Simulation summary

Ni7Si4 (space group P-6m2) was studied in PBE (remark: doubtful: it includes the strain energy of another functional's geometry), where its ΔEf equals -0.45 eV atom⁻¹.

SiO₂ (space group P6₄22, no. 181) was studied in r2SCAN, where its volume equals 13.7 Å3/atom. As measured, it has a volume of 13.23 Å³/atom (diffraction).

AlBN₂ (space group Amm2, no. 38) (pressurized to 1 GPa) was studied in HSE06@PBE, where its calculated minimum direct band gap equals 4.538 eV.

Within PET-OMat-S (machine-learned potential), AlScY₂N₄ (space group R-3m, no. 166) (under biaxial strain of +0.5% in the (10-10) plane) is found to have an energy difference ΔE with respect to the unstrained lattice of 0.598 meV/atom and an average in-plane stress (tensile positive) of 1.560 GPa.